With DFT (PBEsol), we obtain for Sr2NiWO6 (P4/mbm) a magnetic moment per atom of 0.1 Bohr magnetons per atom. Measurements on Ni3Al (Pm-3m) find a saturation moment per atom of 0.0575 μB (L12). With DFT (PBEsol), we obtain for gamma′-Ni3Al a magnetic moment per atom of 0.2 Bohr magnetons per atom. Calculations on RuNiAg (Fmm2) with DFT (PBEsol) yield a magnetic moment per atom of 0.4 Bohr magnetons per atom. Calculations on InGaAlAs3 (Cm) with GFN1-xTB (tight binding) (remark: without LO-TO splitting) yield a highest Γ-point phonon frequency of 358 cm^-1. Calculations on KAuO2 (Cmcm) (+2% uniaxial strain along [001]) with DFT (PBE) yield a calculated VBM–CBM gap of 1.3 eV. Calculations on PbHgSTe (R3m) with DFT (PBEsol) (remark: doubtful: it includes the strain energy of another functional's geometry) yield an enthalpy of formation of -0.1 eV/atom. Calculations on CdSnO2 (P4mm) (external pressure of 2 GPa) with DFT-LDA yield a calculated lowest direct bandgap of 0.952 eV. Calculations on HfVO4 (Pmc21) with DFT (PBE) (remark: doubtful: it includes the strain energy of another functional's geometry) yield an enthalpy of formation of -2.9 eV/atom. With DFT (PBE), we obtain for Cs3RbCl4 (P4/mmm) a volume of 36 Å³ per atom. Calculations on Na6AsPS4Se4 (P1) with DFT (PBEsol) yield a hole effective mass m_h* harmonically averaged over directions of 0.837 m₀. Calculations on TlCaCl3 (Pm-3m) (lattice fixed to that of CsCaCl3) with DFT-LDA yield a mean nearest-neighbor separation of 2.842 Å and a mean distance between the thallium site and the 12 closest atoms of 3.712 Å. Measurements on TaSi2 (P6422) find a volume of 14.47 Å³/atom (diffraction). Calculations on TaSi2 (I4/mmm) with PET-MAD-S 1.6 (machine-learned potential) yield a volume of 14 Å³ per atom.